Simulation summary

compound; symmetry; case; theory; remark; result; experiment
FeB-type titanium monosilicide; -; -; PBEsol+DMFT; -; "largest lasting moment of a d shell in the paramagnet 0.034 μB; largest instantaneous moment of a d shell 1.639 μB; mass enhancement of the quasiparticles 1.139"; -
orthorhombic InAlB2SbP3; Pmm2; -; DFT (PBEsol); -; volume 18.2 Å³/atom; -
cubic Sc3InO; Pm-3m; -; DFT (PBEsol); -; "lattice constant a 4.393 Å; density 5.205 g/cm³; mean distance to the nearest neighbour 2.378 Å"; -
rock salt lutetium monoselenide; -; -; hybrid DFT (HSE06); -; "density of states within about 0.4 eV of the Fermi level 0.409 states/eV per atom; highest zone-centre vibration of the computed cell 188.3 cm⁻¹"; -
orthorhombic Ta2S5; Cmmm; -; SevenNet-0 (machine-learned potential); doubtful: it relaxed to a cell whose proportions differ from the given one's by over 8%; formation energy -0.72 eV/atom; -
tetragonal AgNaCdSiS4; I-4; on the lattice of AgCuCdSiS4; DFT (PBEsol); -; calculated smallest direct gap 1.835 eV; -
tetragonal Ga3N2As; I-4m2; -; DFT (PBEsol); doubtful; "resistivity from phonons at 300 K (in the basal plane) 87.18 μΩ cm; resistivity from phonons at 300 K (along c) 157.7 μΩ cm; electron-phonon coupling constant λ 0.298; electrons' mean free path at 300 K 9.964 nm"; -
tetragonal AuSn2In; I-4m2; -; hybrid DFT (HSE06); -; calculated band gap 0.00 eV; -
orthorhombic ordered InP0.8Sb0.2; Imm2; -; DFT (r2SCAN); -; formation energy -0.32 eV/atom; -
HgCd2S3; I-4m2; -; GLLB-SC; -; calculated smallest direct gap 1.421 eV; -
rhombohedral Na3Ag3As2; R-3m; -; BLYP; -; electron effective mass 0.16 m_e; -
tetragonal magnesium gallium sulfide; P-42m; -; PBEsol+D3; -; volume 21.2 Å³/atom; MgGa2S4 (C2/c): volume = 20.81 Å³/atom (diffraction)
rhombohedral Y2GeS; R-3m; -; DFT (r2SCAN); -; "density of states within about 0.2 eV of the Fermi level 0.197 states/eV per atom; mean Fermi velocity 5.019 10⁵ m/s"; -
rhombohedral Sc2Rh3In2; R-3m; -; DFT (PBEsol); -; "elastic constant C33 211.7 GPa; elastic constant C44 38.27 GPa; Poisson's ratio (Hill average) 0.344; longitudinal speed of sound in a polycrystal 4.764 km/s; transverse speed of sound in a polycrystal 2.321 km/s; elastic Debye temperature 296.9 K"; -
tetragonal strontium aluminum tantalate; P4/mmm; -; DFT (PBEsol); -; formation energy -3.12 eV/atom; -
trigonal BaZnBiH; P3m1; -; DFT-LDA; -; calculated band gap 0.48 eV; -
trigonal LiScTe2; P-3m1; -; DFT (PBEsol); -; "elastic constant C13 18.75 GPa; elastic constant C33 63.06 GPa; elastic constant C44 28.57 GPa; Poisson's ratio (Hill average) 0.214; longitudinal speed of sound in a polycrystal 3.826 km/s; transverse speed of sound in a polycrystal 2.307 km/s"; -
tetragonal Ga2AlPAs2; I-4m2; -; DFT-LDA; without LO-TO splitting; highest zone-center phonon 393 cm-1; -
cubic sodium monoxide; Fm-3m; -; DFT-LDA; -; volume 13.2 Å³/atom; volume = 14.25 Å³/atom (diffraction)
monoclinic SnSi2O6; C2; -; DD-r2SCANH; -; calculated band gap 7.66 eV; -
MgSe; P42/mnm; at 1.5 GPa; hybrid DFT (HSE06); -; calculated band gap 3.74 eV; MgSe (zinc blende, F-43m) at ambient pressure: band gap = 4.05 eV (300 K)
cubic Sc6Al2O; Fm-3m; -; DFT (PBEsol); -; "density of states within about 0.2 eV of the Fermi level 0.943 states/eV per atom; shear modulus (Hill average) 53.04 GPa; Young's modulus (Hill average) 131.5 GPa; elastic constant C11 135.7 GPa; elastic constant C12 58.64 GPa; elastic constant C44 65.72 GPa"; -
tetragonal Ag2HgGeTe4; I-42m; -; BEEF-vdW; -; volume 34.4 Å³/atom; -
monoclinic Sr2AuBiO6; C2/m; -; HLE16; -; "mean electronic relative permittivity 4.970; long-wavelength refractive index (mean over directions) 2.229"; -
cubic La3ScO; Pm-3m; -; mBEEF; -; formation energy -1.24 eV/atom; -
monoclinic AlNbO4; C2/m; -2% biaxial strain in the (001) plane; DFT (PBEsol); without LO-TO splitting; highest zone-center phonon 926 cm-1; -
rhombohedral Hf2ZnN; R-3m; +1.2% biaxial strain in the (0001) plane; DFT (r2SCAN); -; lowest optical phonon at the zone centre (negative if imaginary) 112.1 cm⁻¹; -
orthorhombic AuAgIn3Sn; Pmm2; -; r2SCAN+SOC; -; volume 24.1 Å³/atom; -
Pb2SnNbO6; R3m; -; hybrid DFT (HSE06); -; volume 14.7 Å³/atom; -
orthorhombic ordered Hf0.5Ti0.5Si; Amm2; -; DFT (PBEsol); -; formation energy -0.85 eV/atom; -
tetragonal Na2AsF5; I4mm; -; SCAN+rVV10; -; formation energy -2.56 eV/atom; -
trigonal Cu3Ir4Ga2; P-3m1; -; r2SCAN+SOC; -; formation energy -0.09 eV/atom; -